Task: estimate the LDA result for Nb3Ru [P4/mmm].
Answer: volume per atom 16.1 Å³/atom

Q: What does r2SCAN+D3(BJ) give for ScNbGa [P4/nmm]?
A: The volume per atom is 19.0 Å³/atom.

Q: What does PBEsol give for IrSbP [P21/c] (+3% biaxial strain in the (001) plane)?
A: The volume per atom is 19.2 Å³/atom.

Task: estimate the r2SCAN+rVV10 result for Mn2AlSi2 [P-3m1] (remark: not the ground state).
Answer: volume per atom 13.7 Å³/atom

Q: What does PBEsol give for SnGe3 [R3m]?
A: The volume per atom is 25.7 Å³/atom.

Q: What does r2SCAN+rVV10 give for CoFBr [P21/m]?
A: The volume per atom is 18.5 Å³/atom.

Task: estimate the vdW-DF2 result for Tl3VSe4 [I-43m].
Answer: volume per atom 33.8 Å³/atom

Task: estimate the r2SCAN result for AuGeSb [P3m1].
Answer: volume per atom 21.9 Å³/atom

Task: estimate the HSE03 result for KNa2TlBr3Cl [Pm].
Answer: volume per atom 31.0 Å³/atom

Task: estimate the PET-OMAD-S (machine-learned potential) result for HfTi5Mo2Ga4 [C2/m] (+0.8% biaxial strain in the (001) plane).
Answer: volume per atom 15.9 Å³/atom

Q: What does HSE06 give for Ir3NiSi2 [P-4m2]?
A: The volume per atom is 14.1 Å³/atom.

Q: What does MS1 give for Nb3Rh [Pm-3n] (-2% biaxial strain in the (111) plane)?
A: The volume per atom is 16.6 Å³/atom.
Experimentally, unstrained Nb3Rh (Pm-3n) has a volume of 16.73 Å³/atom (diffraction).

Q: What does r2SCAN give for CaMg2Ga2 [I4/mmm]?
A: The volume per atom is 22.5 Å³/atom.

Q: What does revTPSS give for Ta2MoW5 [P-4m2]?
A: The volume per atom is 16.1 Å³/atom.

Q: What does PBEsol give for Zr3Ta3SiAs2 [P-62m]?
A: The volume per atom is 17.6 Å³/atom.

Task: estimate the HSE06 result for MgInBr2Cl [P4/mmm].
Answer: volume per atom 28.2 Å³/atom